According to r²SCAN, monoclinic P4 Ta1 Ti3 [C2, no. 5] has an a-axis lattice constant of 4.677 angstrom, a unit-cell parameter b of 11.41 angstrom, a c-axis lattice parameter of 4.676 angstrom, a density of 5.968 g cm⁻³, a ⟨dNN⟩ of 2.495 angstrom and a β (conventional cell) of 90.30 deg.
According to PBEsol+DMFT, CrIr5As [P4/mmm] (on the lattice of CrPt5As) has a computed energy gap of 0.00 eV.
At the PET-OMat-S (machine-learned potential) level, Cs2Rb2Ag2PAs [Pm] shows a heat of formation of -0.34 eV atom⁻¹.
At the r²SCAN level, tetragonal Pb2 S1 Se1 [P4/mmm, no. 123] (+0.75% (001) biaxial strain) shows an a-axis lattice constant of 4.333 angstrom, a c-axis lattice parameter of 6.067 angstrom, a density of 7.658 g cm⁻³, a ⟨dNN⟩ of 3.034 angstrom, a d_min(S–first shell) of 3.034 angstrom and a maximum first-shell bond length around sulfur of 3.064 angstrom.
According to PET-OMat-S (machine-learned potential), CoCuAgAl3 [I4/mmm] has a bulk modulus K of 123 GPa.
According to r²SCAN, hexagonal Bi1 Tl3 [P6₃/mmc, no. 194] has an electronic density of states near the Fermi level (within about 0.2 eV) of 0.400 states/eV per atom.
According to PET-OMat-S (machine-learned potential), hexagonal Cu6 Pt1 Rh1 [P6̄m2, no. 187] has a G_Hill of 51.34 GPa, a Young's modulus (Voigt–Reuss–Hill average) of 139.7 GPa, an elastic stiffness c11 of 244.5 GPa, an elastic stiffness c12 of 147.7 GPa, an elastic stiffness c13 of 112.0 GPa and an elastic stiffness c33 of 270.4 GPa.
At the r²SCAN level, tetragonal Cl1 Co1 I1 O2 Sr2 [I4mm, no. 107] shows a mean atomic volume of 20.8 A^3/atom.
At the r2SCAN+D3(BJ) level, triclinic C₁₈H₁₀Cl₂O₂S₂ [P1̄, no. 2] (at 4.5 gigapascals) shows a computed direct band gap of 1.264 eV. When C18H10Cl2O2S2 (P-1) at ambient pressure is measured, the optical gap is 2.08 eV (295 K, optical spectroscopy).
At the r²SCAN level, trigonal Ag2 Cu1 In2 Ni1 [P3m1, no. 156] (-3% (0001) biaxial strain) shows an electronic density of states near the Fermi level (within about 0.2 eV) of 0.281 states/eV per atom, an energy difference ΔE with respect to the unstrained lattice of 19.97 meV atom⁻¹ and an avg. in-plane stress (+ = tension) of -6.659 GPa.
At the GGA-PBEsol level, Ni3AgCu2Au2 [R3m] shows an electronic density of states near the Fermi level (within about 0.2 eV) of 0.844 states/eV per atom.
At the HSE level, tetragonal Ca1 Pb1 Te2 [P4/mmm, no. 123] shows a heat of formation of -1.15 eV atom⁻¹.
At the r²SCAN level, Ta2Mn4GeSi [P4/mmm] (on the lattice of V2Mn4GeSi) shows an elastic stiffness c33 of 659.1 GPa, an elastic stiffness c44 of 145.4 GPa, a Poisson's ratio (Voigt–Reuss–Hill average) of 0.317, a polycrystalline P-wave velocity of 6.936 km/s, a shear sound speed (polycrystalline) of 3.590 km/s and a θD from elastic constants of 531.1 K.
According to r²SCAN, K2PdS2 [Cmc21] has a mean atomic volume of 24.9 A^3/atom.
According to CHGNet 0.3.0 (machine-learned potential), cubic F6 W1 Y1 [Fm3̄m, no. 225] ((001) in-plane biaxial strain of +1%, no out-of-plane cell relaxation) has an energy difference ΔE with respect to the unstrained lattice of 3.130 meV atom⁻¹ and an avg. in-plane stress (+ = tension) of 2.328 GPa.
According to HSE, orthorhombic Bi2 N2 O1 S1 Th4 [C222, no. 21] (+1% (100) biaxial strain) has a maximum first-shell bond length around nitrogen of 2.471 angstrom and a lattice strain perpendicular to the (100) planes of -0.567 %.
At the HSE06+D3(BJ) level, C12Cl8N4S2 [C2/m] shows a mean atomic volume of 17.0 A^3/atom.
According to r²SCAN, Cu2HgSnTe4 [I-42m] (+1.2% uniaxial strain along [001]) has an energy difference ΔE with respect to the unstrained lattice of 0.452 meV atom⁻¹ and an applied uniaxial stress (σ > 0 for tension) of 0.441 GPa.
According to PBEsol+DMFT, WCo5 [Cmmm] has a computed energy gap of 0.00 eV.
At the RPA@r2SCAN level, Ca3SeO6 [R-3] shows a heat of formation of -2.39 eV atom⁻¹.
At the HSE level, orthorhombic As2 Cr1 Mo1 [Pmc2₁, no. 26] (at 8 gigapascals) shows a computed energy gap of 0.00 eV.
According to SevenNet-l3i5 (machine-learned potential), monoclinic O8 Pb2 Sn3 [C2/m, no. 12] has a bulk modulus K of 65 GPa.
At the r2SCAN+SOC level, Ru2TaVO8 [Imm2] (-1.2% biaxial strain in the (010) plane) shows an electronic density of states near the Fermi level (within about 0.4 eV) of 0.416 states/eV per atom.
At the PBEsol+D3 level, hexagonal As1 S1 [P6₃/mmc, no. 194] (remark: doubtful: it includes the strain energy of another functional's geometry) shows a total-energy difference E − E_C2/c of 273.9 meV atom⁻¹.